Computed values

crystal, space group, system, method, remark, result, experiment
iron ditelluride (100), "Pa-3, No. 205", alternate slab termination, r2SCAN+rVV10, -, surface energy 0.60 J/m^2, -
Ra3ScPo2S3, Fmm2, (111) surface, r2SCAN+rVV10, -, surface energy 0.31 J/m^2, -
gahnite (zinc aluminate), -, -, "a hybrid's calculation of manganese's light (HSE06 ΔSCF on r2SCAN+U's structure, scaled to measurement)", -, photon energy of the ²E_g → ⁴A_2g line of tetravalent manganese 1.87 eV, -
hexagonal praseodymium(III) oxide (0001), -, -, r2SCAN, -, surface energy 0.93 J/m^2, -
C1 F1 Sc1, "C2/m, No. 12", -, r2SCAN+rVV10, -, exfoliation energy per unit area without the van der Waals term 3.6 meV/Å^2, -
In2 La8 N5, "Cmmm, No. 65", -, PBE, -, net magnetic moment μ 0.00 μB/atom, -
YRuGe, Pnma, (101) surface, "learned potential, on a structure that it relaxed and DFT didn't", -, nitrogen adatom adsorption energy E_ad predicted by an ML potential on its own relaxed structure -0.69 eV, -
Sb7 Y8, "Fm-3m, No. 225", -, r2SCAN, -, theoretical density 5.55 g/cm3; E_compound − E_competing phases 69 meV atom⁻¹; atomisation energy per atom 4.63 eV atom⁻¹; D(E_F) 0.33 per eV per atom, -
Be1 F3 In1 (100), "Pbca, No. 61", -, r2SCAN+rVV10, -, surface energy 0.15 J/m^2, -
Ba2 Bi1 O6 Sc1, "Fm-3m, No. 225", -, r2SCAN, -, heat of formation -2.68 eV atom⁻¹, -
Ba1 I4 Li2, "Pnma, No. 62", -, HSE06, -, theoretical min. direct gap 3.92 eV, -
Ac2 Pt1, "Pnma, No. 62", -, r2SCAN, -, net magnetic moment μ 0.00 μB/atom, -
Ge1 Hf1 Pb1 Te4, "P21/m, No. 11", -, r2SCAN, -, net magnetic moment μ 0.00 μB/atom, -
cryolite-type sodium yttrium chloride, -, -, "PET-MAD corrected by r2SCAN+rVV10, by classical dynamics", -, "log₁₀ D*(Na) (value or upper bound, 600 K, 2% Na vacancies, MD with a DFT-corrected MLIP) -6.93 cm²/s; base-10 logarithm of the partial ionic conductivity of sodium at 600 K with 2% of Na sites unoccupied (value or upper bound) -2.29 log₁₀ of S/cm", -
"GaAs, doped with 10^20.7 cm⁻³ Zn, grown at 900 °C with anion share 0.72", -, -, VASP (PBEsol), "in holes, at the solubility limit", doping limit in cm⁻³ (log10) 20.85, -
germanium disulfide, "P42/nmc, No. 137", -, r2SCAN+D4, -, heat of formation -0.37 eV atom⁻¹, "GeS2 (P21/c): formation enthalpy -125 kJ/mol (at 298 K, by fluorine bomb calorimetry)"